DFT results

- cubic Laves phase Pt₂Pr: AM05 lattice constant a 7.709 Å; vs experiment: a = 7.709 Å
- orthorhombic Sn₃HgCs₂S₈ (space group P2₁2₁2₁, orthorhombic): GGA-PBE lattice constant a 7.892 Å, lattice constant b 13.503 Å, lattice constant c 18.317 Å; vs experiment: a = 7.667, b = 12.341, c = 17.901 Å (293 K, diffraction, on the paper's own axes)
- eskolaite (Cr₂O₃): GGA-PBE lattice constant a 4.938 Å, lattice constant c 13.807 Å; vs experiment: a = 4.952, c = 13.599 Å (corundum)
- monoclinic Ta₂K₃AsS₁₁ (space group Cc, monoclinic): B3LYP (remark: it relaxed far from the starting structure) lattice constant a 14.815 Å, lattice constant b 13.269 Å, lattice constant c 9.931 Å, cell angle β 98.91 degrees
- orthorhombic Li₂GeO₃ (space group Cmc2₁, orthorhombic): vdW-DF3-opt2 lattice constant a 9.605 Å, lattice constant b 5.461 Å, lattice constant c 4.882 Å; vs experiment: a = 9.634, b = 5.481, c = 4.843 Å (diffraction, on the paper's own axes)
- zircon-type LuPO₄: vdW-DF-cx lattice constant a 6.800 Å, lattice constant c 5.964 Å; vs experiment: a = 6.783, c = 5.947 Å (diffraction)
- orthorhombic Ru₃Ba₄O₁₀ (space group Cmce, orthorhombic): rVV10 lattice constant a 5.830 Å, lattice constant b 13.383 Å, lattice constant c 13.226 Å; vs experiment: a = 5.759, b = 13.228, c = 13.034 Å (single crystal, 20 K, synchrotron single-crystal X-ray diffraction, on the paper's own axes)
- C15 Ru₂La: AM05 lattice constant a 7.589 Å; vs experiment: a = 7.702 Å (cubic Laves phase, MgCu2 type)
- cubic IrZr (space group Pm3̄m, cubic): r²SCANh lattice constant a 3.292 Å; vs experiment: a = 3.318 Å (B2)
- InSb2Se4Br (space group C2/m): optB88-vdW lattice constant a 21.047 Å, lattice constant b 4.066 Å, lattice constant c 12.081 Å, cell angle β 118.62 degrees; vs experiment: a = 20.772, b = 4.002, c = 11.939 Å (293 K, X-ray diffraction, on the paper's own axes)
- MgCaSiO₄ olivine: r2SCAN meta-GGA lattice constant a 11.091 Å, lattice constant b 6.366 Å, lattice constant c 4.815 Å; vs experiment: a = 11.105, b = 6.381, c = 4.821 Å (diffraction, on the paper's own axes)
- beta-Ti3Au (space group Pm-3n): r²SCAN+rVV10 lattice constant a 5.071 Å; vs experiment: a = 5.096 Å (A15, X-ray diffraction)